Calculated properties

Formula  Space group  Case  Theory  Calculated band-gap energy [eV]  measured
GeS2  -  sheet  HSEsol  2.60  -
high-pressure rhombohedral KO3Cl  -  -  PBE+D3(BJ)  5.03  KO3Cl (P21/m): band gap = 8.0 eV (reflection and photoemission yield spectra)
Co4HfZrSi4  P4/mmm  -  DFT (PBEsol)  0.00  -
rock-salt lanthanum nitride  -  ε_biax = +3% in the (001) plane  PBE+D3(BJ)  0.00  -
Pb3ZrTi2O9  P4mm  -  PBE0  3.86  -
Zr2GeSiO8  I-4  +2.4% uniaxial strain along [110]  HSE06@PBE  5.87  -
W2CoB2  Immm  uniaxial strain ∥ [100]: +1%  DFT (PBEsol)  0.00  -
ZrSn3C4  P-43m  uniaxial strain ∥ [001]: +1%  HSE06@PBE  2.67  -